Computed values

Formula; Symmetry; Case; Theory; Remark; Result; experimental value
Bi3SbTe6; R-3m, rhombohedral; -; G₀W₀@HSE06 with spin-orbit coupling; -; "inversion energy by G0W0 (negative if inverted) -0.14 eV; margin of the class by G0W0 0.14 eV; lasting inversion energy by G0W0 -0.14 eV"; -
CrHf7N4; Pm, monoclinic; -; GGA-PBEsol; -; volume 14.3 Å³ per atom; -
C16CrTa15; Im-3m, cubic; -; r2SCAN meta-GGA; -; bulk modulus 332 GPa; -
Sb2SiTe5; P-1, triclinic; -; r²SCAN+rVV10; -; formation energy -0.11 eV per atom; -
In2GeSe5; Pc; -; r²SCAN+rVV10; -; volume 28.6 Å³ per atom; -
Er(OH)Se; Pnma; -; r²SCAN+rVV10; -; "density 6.94 g/cm³; energy above competing phases -11 meV/atom"; -
CdMn2O6U; R3, rhombohedral; -; r²SCAN+U; -; formation energy -2.45 eV per atom; -
AlO3Ru; P2_1/c, monoclinic; -; r2SCAN meta-GGA; -; net magnetic moment 0.00 μB per atom; -
ReSc2; Pm, monoclinic; -; r2SCAN meta-GGA; -; volume 21.1 Å³ per atom; -
Co2Zr2TaN5; P-1; -; r2SCAN meta-GGA; -; "density 8.48 g/cm³; cohesive energy 6.33 eV/atom; states at Fermi level 0.08 per eV per atom"; -
Cu2GeS6Sb2(100) slab; P-42m, tetragonal; -; r²SCAN+rVV10; may be polar; surface energy 0.42 J/m²; -
Sr2Co2N3; Pmmm; -; r2SCAN meta-GGA; -; volume 15.0 Å³ per atom; -
cuprite (Cu2O); -; -; r2SCAN meta-GGA; -; volume 12.8 Å³ per atom; volume 12.96 Å³/atom (diffraction)
F8Mn3; P2_1/c, monoclinic; -; r²SCAN+U; -; formation energy -2.81 eV per atom; -
TiNbFe4Sn2; P4/mmm; -; r2SCAN meta-GGA; -; "largest atomic moment 2.15 μB; magnetisation 0.00 T; size of the spin polarisation at Fermi level 0.00 %"; -
In3NiO6; Pa-3, cubic; -; r²SCAN+U; -; "largest atomic moment 1.72 μB; magnetisation 0.00 T; lead of parallel spins over the best other order -1 meV per magnetic atom"; -
AlCMn3; Pm-3m, cubic; double counting: fixed, bands: r2scan, kelvin: 600; r²SCAN+DMFT at 600 K with a fixed double counting; -; magnetic ions' share of the states at the poorer edge of the gap by DMFT, taken as 0 if there is no gap or a wide band sets it 0.00 %; -
GeSeS; Pmmn; -; r²SCAN+rVV10; -; "density 4.26 g/cm³; cohesive energy 3.59 eV/atom"; GeSeS (α): density 4 g/cm³
BeO3Zn2; C2/c, monoclinic; -; r2SCAN meta-GGA; -; formation energy -1.98 eV per atom; -
Ge3Mn5; Pbam, orthorhombic; -; r2SCAN meta-GGA; -; "density 6.75 g/cm³; cohesive energy 3.61 eV/atom; states at Fermi level 0.371 per eV per atom"; -
SSe2Tl6; P31m, trigonal; -; HSE06+D3; -; formation energy -0.35 eV per atom; -
CeO4Th; R-3m, rhombohedral; -; r2SCAN meta-GGA; -; formation energy -3.95 eV per atom; -
Mn3Ti2Zr3; R3m, rhombohedral; ISPIN = 1; r2SCAN meta-GGA; -; "density 6.69 g/cm³; cohesive energy 4.42 eV/atom; states at Fermi level 1.168 per eV per atom"; -
ScGa3N4; Cm; -; r2SCAN meta-GGA; -; volume 11.5 Å³ per atom; -